With PBEsol, we obtain for orthorhombic elemental iodine a calculated band gap of 0.79 eV. When it is measured, the band gap is 1.3 eV.

With r²SCAN0, we obtain for AsSeI (P21/c) a V/N of 33.7 Å^3/atom. As measured, AsSeI (P21/c) has a volume of 30.09 Å³/atom (diffraction).

Calculations on caesium iodate (CsIO3) (R3m) with r²SCAN yield a V/N of 20.6 Å^3/atom. In experiments on it, the volume is 20.37 Å³/atom (296 K, diffraction).

Calculations on calcia (CaO) with PBE+D3 yield a high-frequency dielectric constant ε∞ of 3.80. Measurements on it find an electronic permittivity of 3.28 (square of refractive index, labelled sodium D line).

With MS2, we obtain for V2CAs (P63/mmc) a net magnetization of 0.00 μB per atom.

With SCAN, we obtain for Ba2In2Se5 (Pbca) a formation energy per atom of -1.47 eV atom⁻¹.

Calculations on YbTe (Fm-3m) with HSE06+D3 yield a calculated minimum vertical gap between the valence and conduction bands of 1.44 eV.

Calculations on cubic MnV2O4 with AM05 yield a local spin moment on Mn of 3.57 μ_B and a local spin moment on V of 1.26 μ_B. Measurements on it find an ordered moment of 4.2 μB (for Mn, roughly, at 5 K, by neutron diffraction, on a powder) and an ordered moment of 1.3 μB (for V, roughly, at 5 K, by neutron diffraction, on a powder).

With PBEsol, we obtain for α-pentatantalum trisilicide (I4/mcm) a V/N of 15.6 Å^3/atom. Experiment gives it a volume of 15.76 Å³/atom (diffraction).

With HSEsol, we obtain for NaAlGe (P4/nmm) a V/N of 20.9 Å^3/atom. Experiment gives NaAlGe (P4/nmm) a volume of 21.46 Å³/atom (diffraction).

Calculations on zircon-type scandium orthophosphate with HSEsol yield a formation energy per atom of -3.17 eV atom⁻¹.

Calculations on L12 FePd3 (Pm-3m) with OFR2 yield a formation energy per atom of -0.10 eV atom⁻¹. In the lab, it shows a formation enthalpy of -63.99 kJ/mol, or -0.1658 eV/atom (high-temperature direct synthesis calorimetry).

With r²SCAN+rVV10, we obtain for rocksalt cobalt monoxide (Fm-3m) (remark: in its own antiferromagnetic order) a net magnetization of 0.00 μB per atom.

With BEEF-vdW, we obtain for hexavanadium tridecaoxide (V6O13) (C2/m) a net magnetization of 0.12 μB per atom.

Calculations on WOCl4 (I4) with PBE0 (remark: without LO-TO splitting) yield a highest phonon wavenumber at q = 0 (without LO–TO splitting) of 897 1/cm.

With vdW-DF-cx, we obtain for scheelite-type BaWO4 (I41/a) a shear modulus (isotropic average) of 25.7 GPa, an E (polycrystalline average) of 67.8 GPa, an effective isotropic Poisson ratio of 0.318, a c11 of 97.5 GPa, a c12 of 57.6 GPa and a c13 of 43.0 GPa.

Calculations on CoBr2 (P-3m1) (on the r2SCAN+U+rVV10 structure) with PBE0 yield a calculated minimum vertical gap between the valence and conduction bands of 4.29 eV. In experiments on CoBr2 (P-3m1), the band gap is 3.0 eV (film, 1 layer, scanning tunnelling spectroscopy).

Calculations on Re2Al (I4/mmm) with BEEF-vdW yield a lattice constant a of 3.001 Å and a c-axis lattice parameter of 9.641 Å. When Re2Al (I4/mmm) is measured, a = 2.98, c = 9.58 Å (powder).

With PBE0, we obtain for rutile zinc difluoride (P42/mnm) a calculated band gap of 6.86 eV. In the lab, ZnF2 (P42/mnm) shows a band gap of 7.0 eV.

Calculations on Ba2CuTeO6 (C2/m) with HSE06 yield a local spin moment on Cu of 0.74 μ_B.

With SCAN, we obtain for roquesite (copper indium disulfide) a lattice constant a of 5.511 Å and a c-axis lattice parameter of 11.095 Å. In the lab, it shows a = 5.52 Å (chalcopyrite, 300 K).

Calculations on orthorhombic perovskite NaOsO3 with revPBE+D3 yield a bulk modulus K of 155 GPa. As measured, it has a bulk modulus of 152 GPa (orthorhombic perovskite, synchrotron XRD compression to 41 GPa).

Calculations on vacancy-ordered double perovskite cesium hexabromotellurate with vdW-DF-cx yield a V/N of 35.7 Å^3/atom. As measured, it has a volume of 35.71 Å³/atom (diffraction).

Calculations on santarosaite (copper(II) metaborate) with revPBE yield a local spin moment on Cu of 0.64 μ_B.